Simulation summary

Within B3LYP, orthorhombic samarium orthoaluminate is found to have an average volume per atom of 10.7 Å^3/atom. Experiment gives it a volume of 10.46 Å³/atom (diffraction).

Within vdW-DF-cx, orthorhombic SiSe2 in Ibam is found to have a unit cell dimension a of 6.016 Å, a lattice parameter b of 9.262 Å and a cell parameter along the c axis of 5.872 Å. When it is measured, a = 5.998, b = 9.669, c = 5.851 Å (diffraction, on the paper's own axes).

Within r2SCAN, alpha-NbO2 in I41/a is found to have a ΔE_f of -2.80 eV per atom. Experimentally, it has a formation enthalpy of -2.752 eV/atom (deformed rutile, 298.15 K, third-law analysis of data at 1673-1823 K, H2 reduction equilibrium).

ScAg2 in I4/mmm was studied in B3LYP, where its ΔE_f equals -0.33 eV per atom.

Ni13Nd3B2 in P6/mmm was studied in LAK (remark: in its own antiferromagnetic order; 4f moments left out), where its net spin moment equals 0.00 Bohr magnetons per atom. As measured, Ni13Nd3B2 (phase not stated) has a saturation moment per atom of 0.381 μB (4.2 K, at 9 T).

Within BEEF-vdW, beryllium orthosilicate in R-3 is found to have an average volume per atom of 9.1 Å^3/atom. As measured, it has a volume of 8.82 Å³/atom (diffraction).

CuCaP2O7 in P21/c was studied in r2SCAN+rVV10, where its spin moment per Cu atom equals 0.72 μB.

CdTl4I6 in P4/mnc was studied in MS2, where its average volume per atom equals 37.2 Å^3/atom. Experimentally, it has a volume of 37.16 Å³/atom (293 K, diffraction).

rock-salt BaO in Fm-3m was studied in HSE06+D3, where its computed minimum direct band gap equals 3.16 eV. Measurements on it find a smallest direct gap of 3.98 eV (NaCl type, single crystal, 2 K, direct gap at X point).

Within G0W0@r2SCAN, wurtzite cadmium(II) sulfide in P63mc (structure from r2SCAN with the rVV10 vdW correction) is found to have a computed minimum direct band gap of 2.48 eV. In experiments on CdS (P63mc), the band gap is 2.41 eV.

B1 lanthanum monophosphide was studied in r2SCAN+rVV10, where its computed band gap equals 0.00 eV.

Within PBE0, double perovskite TaYbBa2O6 is found to have a net spin moment of 0.10 Bohr magnetons per atom.

Tl2CeP2S7 in P21/c was studied in PBE, where its spin moment per Ce atom equals 0.97 μB.

Within r2SCANh, MgFe2O4 in Imma is found to have a computed minimum direct band gap of 2.60 eV.

Within r2SCANh, dysprosium orthovanadate in I41/amd is found to have a polycrystalline shear modulus G of 56.0 GPa, an isotropic Young's modulus of 149 GPa, a Poisson coefficient ν in the isotropic approximation of 0.332, an elastic tensor component C11 of 270 GPa, an elastic tensor component C12 of 51.2 GPa and an elastic tensor component C13 of 92.4 GPa. Experimentally, DyVO4 (I41/amd) has a C11 of 242 GPa (tetragonal I4_1/amd, 298 K, Brillouin scattering) and a C12 of 50 GPa (tetragonal I4_1/amd, 298 K, Brillouin scattering).

Within rVV10, cadmium telluromolybdate in P-421m is found to have a unit cell dimension a of 5.346 Å and a cell parameter along the c axis of 9.104 Å. Experimentally, it has a = 5.284, c = 9.059 Å (powder X-ray diffraction).

Within r2SCAN0, CaZn2N2 in P-3m1 is found to have a ΔE_f of -0.55 eV per atom.

rutile-type chromium(IV) oxide was studied in PBE, where its ΔE_f equals -1.90 eV per atom. In the lab, CrO2 (P42/mnm) shows a formation enthalpy of -582.8 kJ/mol (298 K).

PbF2 in Fm-3m was studied in PBEsol, where its v_L equals 3.70 km/s, its transverse sound velocity equals 1.74 km/s and its T_D equals 226 K. Experimentally, PbF2 (Fm-3m) has a longitudinal speed of sound of 3.43 km/s (fluorite, polycrystal), a transverse speed of sound of 1.72 km/s (fluorite, polycrystal) and a Debye temperature of 230 K (fluorite, low-temperature limit).

Within vdW-DF3-opt2, CsH2PO4 in P21/m is found to have a v_L of 3.53 km/s, a transverse sound velocity of 1.87 km/s and a T_D of 246 K.

Within G0W0@PBE, δ-cesium tin triiodide (structure from r2SCAN with the rVV10 vdW correction) is found to have a computed band gap of 3.19 eV.

antifluorite dimagnesium germanide in Fm-3m was studied in RPBE, where its v_L equals 5.85 km/s, its transverse sound velocity equals 3.71 km/s and its T_D equals 429 K. Experiment gives it a Debye temperature of 492 K (single crystal, from elastic constants).

half-Heusler SnPtMn in F-43m was studied in B3LYP, where its ΔE_f equals -0.62 eV per atom.

Within LDA, CsErZnTe3 in Cmcm (remark: 4f levels left out) is found to have a computed minimum direct band gap of 1.15 eV. Measurements on CsErZnTe3 (Cmcm) find a band gap of 2.12 eV (approximate value).